Computed values

DFT-PBEsol predicts that O6SrTi2Zr in P4/mmm (under 8 GPa pressure) has a lattice parameter along the a axis of 3.809 Å, a lattice constant c of 7.562 Å, a D_calc of 5.610 g/cm^3, an average distance from each atom to its closest neighbor of 2.037 Å, a smallest first-neighbour distance of strontium of 2.693 Å and a first-shell Sr bond distance (max.) of 2.824 Å.
DFT-PBEsol gives Co3GaS2Sn in R-3m a lattice parameter along the a axis of 5.199 Å, a lattice constant c of 12.76 Å, a D_calc of 7.163 g/cm^3 and an average distance from each atom to its closest neighbor of 2.256 Å.
DFT-PBEsol gives Ag2CoAl in P4/mmm (at 6 GPa) a lattice parameter along the a axis of 3.731 Å, a lattice constant c of 3.945 Å, a D_calc of 9.124 g/cm^3, an average distance from each atom to its closest neighbor of 2.638 Å, a smallest first-neighbour distance of aluminum of 2.638 Å and a first-shell Al bond distance (max.) of 2.715 Å.
r²SCAN+D3(BJ) predicts that Nb2O10TaV in Pm (uniaxial strain ε = -0.75% along [100]) has a lattice parameter along the a axis of 6.517 Å, a cell parameter along the b axis of 3.756 Å, a lattice constant c of 6.780 Å, a D_calc of 5.780 g/cm^3, an average distance from each atom to its closest neighbor of 1.816 Å and a smallest first-neighbour distance of tantalum of 1.808 Å.
DFT-r2SCAN predicts that GeSi5 in Pmma (uniaxial strain ε = -0.8% along [010]) has a lattice parameter along the a axis of 11.62 Å, a cell parameter along the b axis of 3.841 Å, a lattice constant c of 5.483 Å, a D_calc of 2.891 g/cm^3, an average distance from each atom to its closest neighbor of 2.356 Å and a smallest first-neighbour distance of silicon of 2.346 Å.
DFT-PBE gives Mg3O4Zn in C2/m (biaxial ε∥ = +1%, (001) plane) a lattice parameter along the a axis of 10.11 Å, a cell parameter along the b axis of 3.052 Å, a lattice constant c of 5.201 Å, a D_calc of 4.257 g/cm^3, an average distance from each atom to its closest neighbor of 2.115 Å and a smallest first-neighbour distance of magnesium of 2.106 Å.
DFT-PBE gives CMo2N3Ru2 in P3m1 a lattice parameter along the a axis of 2.909 Å, a lattice constant c of 11.45 Å, a D_calc of 8.865 g/cm^3 and an average distance from each atom to its closest neighbor of 2.052 Å.
DFT-PBEsol gives SiSn in P-3m1 a lattice parameter along the a axis of 4.150 Å, a lattice constant c of 7.089 Å, a D_calc of 4.611 g/cm^3, an average distance from each atom to its closest neighbor of 2.532 Å and a shortest Sn nearest-neighbor distance of 2.590 Å.
DFT (LDA) predicts that AlO4ScZn in R3m has a lattice parameter along the a axis of 3.189 Å, a lattice constant c of 25.04 Å, a D_calc of 4.549 g/cm^3 and an average distance from each atom to its closest neighbor of 1.908 Å.
DFT-PBE predicts that a sheet of GeSe has a lattice parameter along the a axis of 3.975 Å, a cell parameter along the b axis of 4.281 Å, an average distance from each atom to its closest neighbor of 2.541 Å, a z_max − z_min of the atomic positions of 2.600 Å, a smallest first-neighbour distance of selenium of 2.541 Å and a first-shell Se bond distance (max.) of 2.662 Å.
PBE+D3(BJ) gives Mo2Se3Te in Pmm2 (biaxial ε∥ = -2.25%, (010) plane) a lattice parameter along the a axis of 3.258 Å, a cell parameter along the b axis of 13.19 Å, a lattice constant c of 5.633 Å, a D_calc of 7.637 g/cm^3, an average distance from each atom to its closest neighbor of 2.547 Å and a smallest first-neighbour distance of selenium of 2.513 Å.
PBE+D3(BJ) gives InTe4V in P-6m2 (treated as non-magnetic) a lattice parameter along the a axis of 3.751 Å, a lattice constant c of 12.93 Å, a D_calc of 7.123 g/cm^3 and an average distance from each atom to its closest neighbor of 2.834 Å.
DFT-PBEsol gives a nanosheet of molybdenum ditelluride a lattice parameter along the a axis of 3.359 Å, a cell parameter along the b axis of 6.318 Å, an average distance from each atom to its closest neighbor of 2.710 Å, a z_max − z_min of the atomic positions of 4.101 Å, a smallest first-neighbour distance of molybdenum of 2.673 Å and a first-shell Mo bond distance (max.) of 2.864 Å.
DFT-PBE predicts that β-ditantalum nitride (uniaxial strain ε = +2.4% along [0001]) has a lattice parameter along the a axis of 5.276 Å, a lattice constant c of 5.080 Å, a D_calc of 15.29 g/cm^3, an average distance from each atom to its closest neighbor of 2.165 Å, a smallest first-neighbour distance of tantalum of 2.161 Å and a first-shell Ta bond distance (max.) of 2.178 Å. In the lab, unstrained Ta2N (hexagonal) shows a density of 15.81 g/cm³. In the lab, unstrained Ta2N (β, P-31m) shows a = 5.285, c = 4.919 Å.
DFT-PBE gives InN4ScY2 in R3m (biaxial ε∥ = -1.5%, (0001) plane) a lattice parameter along the a axis of 3.336 Å, a lattice constant c of 32.86 Å, a D_calc of 6.191 g/cm^3, an average distance from each atom to its closest neighbor of 2.342 Å, a smallest first-neighbour distance of indium of 2.349 Å and a first-shell In bond distance (max.) of 2.376 Å.
DFT-PBE gives AsCa3Sb in Pmm2 (biaxial ε∥ = +1%, (001) plane) a lattice parameter along the a axis of 4.841 Å, a cell parameter along the b axis of 5.340 Å, a lattice constant c of 7.191 Å, a D_calc of 2.831 g/cm^3, an average distance from each atom to its closest neighbor of 3.018 Å and a smallest first-neighbour distance of arsenic of 2.963 Å.
DFT-r2SCAN gives YHg in Pm-3m a lattice parameter along the a axis of 3.706 Å, a D_calc of 9.441 g/cm^3, an average distance from each atom to its closest neighbor of 3.210 Å and a shortest Hg nearest-neighbor distance of 3.210 Å. In experiments on it, a = 3.68 Å (diffraction).
DFT-PBEsol gives Hg5S3Se2 in R3m a lattice parameter along the a axis of 4.229 Å, a lattice constant c of 51.91 Å, a D_calc of 7.787 g/cm^3, an average distance from each atom to its closest neighbor of 2.578 Å, a smallest first-neighbour distance of selenium of 2.632 Å and a first-shell Se bond distance (max.) of 2.661 Å.
PBE+U predicts that NaAg4CrO4 in Pmmn has a lattice parameter along the a axis of 6.959 Å, a cell parameter along the b axis of 8.326 Å and a lattice constant c of 5.219 Å.
PBE+U predicts that ScV3CdO8 in Cmc21 has a lattice parameter along the a axis of 6.139 Å, a cell parameter along the b axis of 10.49 Å and a lattice constant c of 9.813 Å.
DFT-PBEsol predicts that AlAsIn2Sb2 in P3m1 has a lattice parameter along the a axis of 4.413 Å, a lattice constant c of 10.88 Å, a D_calc of 5.205 g/cm^3, an average distance from each atom to its closest neighbor of 2.681 Å, a smallest first-neighbour distance of arsenic of 2.624 Å and a first-shell As bond distance (max.) of 2.648 Å.
DFT-PBE predicts that Y2Sc3InN6 in Cm has a lattice parameter along the a axis of 17.17 Å, a cell parameter along the b axis of 3.318 Å, a lattice constant c of 5.712 Å, a D_calc of 5.518 g/cm^3, an average distance from each atom to its closest neighbor of 2.296 Å and a conventional unit cell angle β of 108.8 °.
DFT-PBEsol gives CdMgO4Zn2 in Cm (uniaxial strain ε = -1.5% along [010]) a lattice parameter along the a axis of 12.20 Å, a cell parameter along the b axis of 3.276 Å, a lattice constant c of 5.823 Å, a D_calc of 5.366 g/cm^3, an average distance from each atom to its closest neighbor of 1.991 Å and a smallest first-neighbour distance of zinc of 1.950 Å.
DFT-PBEsol predicts that IrRu3 in Pmm2 has a lattice parameter along the a axis of 2.700 Å, a cell parameter along the b axis of 4.272 Å, a lattice constant c of 4.678 Å, a D_calc of 15.25 g/cm^3 and an average distance from each atom to its closest neighbor of 2.642 Å.